Simulation summary

- InRhTiO5 [#14]: DFT (r2SCAN) average volume per atom 11.3 Å³ per atom
- Mn2Zn3Sb4 [#160]: r2SCAN+rVV10 average volume per atom 21.6 Å³ per atom
- CoTi2WN5 [#8]: hybrid DFT (HSE06) average volume per atom 10.6 Å³ per atom
- LuCrCoSi2 [P4/nmm]: DFT (r2SCAN) average volume per atom 15.0 Å³ per atom
- Ti6Ge [#187]: DFT (r2SCAN) average volume per atom 16.6 Å³ per atom
- BiSnCl5 [P21/c]: r2SCAN+rVV10 average volume per atom 26.5 Å³ per atom
- Sr2InF7 [#14]: DFT (r2SCAN) average volume per atom 13.9 Å³ per atom; vs measured: volume 13.81 Å³/atom (diffraction)
- BaCaPd2O5 [#2]: DFT (r2SCAN) average volume per atom 15.6 Å³ per atom
- TiTcO4 [#109]: hybrid DFT (HSE06) average volume per atom 10.7 Å³ per atom
- ScCoBi7 [P63/mmc]: r2SCAN+rVV10 average volume per atom 30.4 Å³ per atom
- Co2Mn2VO6(PO4) [#5]: r2SCAN+U average volume per atom 11.4 Å³ per atom
- La4NiHfTiN7 [#105]: DFT (PBEsol) average volume per atom 15.3 Å³ per atom
- Cs4Cu4MgCoScF24 [#10]: r2SCAN+U average volume per atom 15.7 Å³ per atom
- CuIrO3 [#65]: DFT (r2SCAN) average volume per atom 11.2 Å³ per atom
- LaAgMgSe3 [#12]: DFT (r2SCAN) average volume per atom 24.0 Å³ per atom
- Ga7Ge2 [#2]: DFT (r2SCAN) average volume per atom 20.5 Å³ per atom
- SrInAlO4 [#63]: DFT (r2SCAN) average volume per atom 13.3 Å³ per atom
- Al3C2 [#164]: DFT (r2SCAN) average volume per atom 12.0 Å³ per atom
- PtInS4 [P21/m]: r2SCAN+rVV10 average volume per atom 21.7 Å³ per atom
- YRhOsS5 [#12]: r2SCAN+rVV10 average volume per atom 17.0 Å³ per atom
- La2NiFeO6 [#14]: r2SCAN+U average volume per atom 11.8 Å³ per atom
- Ag2MgO2 [#164]: DFT (r2SCAN) average volume per atom 14.1 Å³ per atom
- BaCuSeS [#64]: DFT (r2SCAN) average volume per atom 23.3 Å³ per atom
- VRhGa2 [#166]: DFT (r2SCAN) average volume per atom 14.7 Å³ per atom